r2SCAN+rVV10 predicts that trigonal NaCrTe₂ (space group #164) (remark: the magnetic order is undecided) has a highest magnetic moment on any atom of 3.19 μ_B, a Js of 0.00 T and a lowest energy among non-FM spin configurations, referenced to FM of -1 meV per magnetic atom. Experiment gives NaCrTe2 (P-3m1) a saturation moment per atom of 0.65 μB (single crystal, in a saturating field, 2 K, SQUID magnetometry).
r2SCAN predicts that orthorhombic Na₂CoTiO₄ (space group #74) has a highest magnetic moment on any atom of 2.54 μ_B, a Js of 0.00 T and a lowest energy among non-FM spin configurations, referenced to FM of -12 meV per magnetic atom.
r2SCAN gives RbVI3 (space group P63/mmc) a highest magnetic moment on any atom of 2.62 μ_B, a Js of 0.00 T and a lowest energy among non-FM spin configurations, referenced to FM of -74 meV per magnetic atom. In the lab, it shows an ordered moment of 1.4 μB (for V, extrapolated to 0 K).
r2SCAN gives monoclinic FeCr₄VS₈ (space group #10) a highest magnetic moment on any atom of 3.31 μ_B, a Js of 0.00 T and a lowest energy among non-FM spin configurations, referenced to FM of -96 meV per magnetic atom.
r2SCAN gives monoclinic Cs₂K₂OsO₄ (space group #12) a highest magnetic moment on any atom of 0.81 μ_B, a Js of 0.00 T and a lowest energy among non-FM spin configurations, referenced to FM of -2 meV per magnetic atom.
r2SCAN+U+rVV10 gives monoclinic AgFeOBr₂ (space group #15) a highest magnetic moment on any atom of 3.72 μ_B, a Js of 0.00 T and a lowest energy among non-FM spin configurations, referenced to FM of -141 meV per magnetic atom.
r2SCAN predicts that tetragonal RuTa₂N₂ (space group #139) has a highest magnetic moment on any atom of 0.71 μ_B, a Js of 0.19 T, a magnitude of the spin polarization at the Fermi level of 60 % and a lowest energy among non-FM spin configurations, referenced to FM of 12.1 meV per magnetic atom.
r2SCAN predicts that hexagonal Li₂FeC (space group #191) has a highest magnetic moment on any atom of 2.73 μ_B, a Js of 0.00 T, a magnitude of the spin polarization at the Fermi level of 0.0 % and a lowest energy among non-FM spin configurations, referenced to FM of -287 meV per magnetic atom.